{"compound": "Ca2Al2O5", "space_group": "Ima2", "system": "Bi substituting for Ca, 1 in 8", "method": "mBEEF", "calculated width of the largest electronic gap close to EF [eV]": 2.350, "calculated HOMO-LUMO gap [eV]": 1.152}
{"compound": "LaBiAl2O6", "space_group": "Imm2", "system": "P substituting for O (site 2 of 3), 2.78% P", "method": "DFT-PBEsol", "remark": "doubtful: the cell isn't fully relaxed", "calculated width of the largest electronic gap close to EF [eV]": 1.722, "calculated HOMO-LUMO gap [eV]": 0.000}
{"compound": "AgNCO", "space_group": "P21/m", "method": "HISS", "calculated width of the largest electronic gap close to EF [eV]": 5.163, "calculated HOMO-LUMO gap [eV]": 5.163}
{"compound": "AlBNP", "space_group": "R3m, no. 160", "system": "neutral missing P atom (V_P), supercell of 64 atoms", "method": "r²SCAN+D3(BJ)", "remark": "doubtful: the moment doesn't fit the electron count, so bands are partly filled on this k-mesh", "calculated width of the largest electronic gap close to EF [eV]": 0.890, "calculated HOMO-LUMO gap [eV]": 0.000}
{"compound": "Cd2In3AlO8", "space_group": "R-3m", "system": "Sn substituting for In, 1 in 6", "method": "DFT-HSE06", "calculated width of the largest electronic gap close to EF [eV]": 2.196, "calculated HOMO-LUMO gap [eV]": 0.000}
{"compound": "triclinic CaGe₂O₅", "system": "substitutional Se on the O site (Se_O) (site 3 of 5), 3.33% Se doping", "method": "DFT-HSE06", "calculated width of the largest electronic gap close to EF [eV]": 3.728, "calculated HOMO-LUMO gap [eV]": 3.728}
{"compound": "orthorhombic Cd₂SnO₄", "system": "substitutional Ni on the Sn site (Ni_Sn), 1 out of 4", "method": "HISS", "calculated width of the largest electronic gap close to EF [eV]": 2.960, "calculated HOMO-LUMO gap [eV]": 2.960}
{"compound": "Ge₈S₃Se₄Te", "space_group": "Pm, no. 6", "system": "neutral missing S atom (V_S) (site 2 of 3), supercell of 32 atoms", "method": "DD-PBE0+SOC", "calculated width of the largest electronic gap close to EF [eV]": 0.854, "calculated HOMO-LUMO gap [eV]": 0.854}
{"compound": "HgZnTe2", "space_group": "P1", "system": "neutral Te vacancy (site 2 of 6), 24-atom cell", "method": "mTASK", "calculated width of the largest electronic gap close to EF [eV]": 1.383, "calculated HOMO-LUMO gap [eV]": 1.383}
{"compound": "Na4NpO5", "space_group": "I4/m", "system": "Cl substituting for O (6-fold site), 1 in 15", "method": "MVS", "remark": "doubtful", "calculated width of the largest electronic gap close to EF [eV]": 1.749}
{"compound": "ordered Cd₀.₅Hg₀.₅Te", "space_group": "P3₁21, no. 152", "system": "neutral Cu interstitial (Cuᵢ), supercell of 36 atoms", "method": "DFT-PBEsol", "calculated width of the largest electronic gap close to EF [eV]": 0.414, "calculated HOMO-LUMO gap [eV]": 0.000}
{"compound": "CsB₃H₈", "space_group": "Cmcm, no. 63", "system": "neutral missing Cs atom (V_Cs), supercell of 72 atoms", "method": "DFT-r2SCAN", "calculated width of the largest electronic gap close to EF [eV]": 4.961, "calculated HOMO-LUMO gap [eV]": 0.594}
{"compound": "WSTe", "system": "Mo substituting for W (6-fold site) in a sheet, 1 in 12", "method": "DFT-r2SCAN", "calculated width of the largest electronic gap close to EF [eV]": 1.301, "calculated HOMO-LUMO gap [eV]": 1.301}
{"compound": "wolframite-type MgWO4", "space_group": "P2/c", "system": "Lu substituting for W, 1 in 8", "method": "DFT-HSE06", "calculated width of the largest electronic gap close to EF [eV]": 2.250, "calculated HOMO-LUMO gap [eV]": 1.831, "total magnetic moment per cell [μB]": 3, "largest atomic spin magnetic moment [μB]": 0.807, "experiment": "undoped MgWO4 (P2/c): band gap = 4.95 eV (77 K, excitation threshold of thermally stimulated luminescence)"}
{"compound": "InAl₃As₃Sb", "space_group": "Amm2, no. 38", "system": "neutral missing Al atom (V_Al) (next to 2 As and 2 Sb), supercell of 32 atoms", "method": "DFT-HSE06", "calculated width of the largest electronic gap close to EF [eV]": 0.225, "calculated HOMO-LUMO gap [eV]": 0.000}
{"compound": "Pb₂CoWO₆", "space_group": "C2/m, no. 12", "system": "substitutional Ga on the Co site (Ga_Co), 1 out of 4", "method": "SOGGA", "remark": "not the ground state; doubtful", "calculated width of the largest electronic gap close to EF [eV]": 0.564}